Calculated properties

When Cd₃PtAu₂ in P4/mmm, #123 is calculated with PET-OMAD-S (machine-learned potential), the mean atomic volume is 18 Å³ per atom.

We ran DFT (PBEsol) on RhGe2 in Fm-3m and found that its mean atomic volume is 17 Å³ per atom.

When AuCuCl6 in R-3 is calculated with DFT (PBEsol), the mean atomic volume is 22 Å³ per atom.

We ran HSE06 hybrid DFT on wurtzite gallium(III) phosphide in P6₃mc, #186 and found that its mean atomic volume is 20 Å³ per atom. Measurements on GaP (F-43m) find a volume of 20.24 Å³/atom (diffraction).

We ran DFT (PBEsol) on LuRu in Pm3̄m, #221 and found that its mean atomic volume is 18 Å³ per atom. Measurements on it find a volume of 18.45 Å³/atom (diffraction).

When Mg₂Al₂Se₅ in P3̄m1, #164 (under 1 GPa pressure) is calculated with PET-MAD-S 1.6+D3(BJ) (machine-learned potential), the mean atomic volume is 22 Å³ per atom.

We ran SevenNet-l3i5 (machine-learned potential) on hexagonal tricobalt nitride (biaxially strained by -0.8% in the (101̄0) plane) and found that its mean atomic volume is 10 Å³ per atom.

When Sr₃SnSe in Pm3̄m, #221 is calculated with HSE06 hybrid DFT, the mean atomic volume is 39 Å³ per atom.

We ran DFT (PBEsol) on In2AlGaP2As2 in P1 and found that its mean atomic volume is 24 Å³ per atom.

When Cr3Si-type Nb₃Pt is calculated with sX-LDA, the mean atomic volume is 17 Å³ per atom. In experiments on Nb3Pt (Pm-3n), the volume is 16.96 Å³/atom (diffraction).

When V₉W₄ in R3̄m, #166 is calculated with DFT (PBEsol), the mean atomic volume is 14 Å³ per atom.

When TaVAl6 in Cmmm (+2% biaxial strain in the (010) plane) is calculated with r2SCAN meta-GGA, the mean atomic volume is 16 Å³ per atom.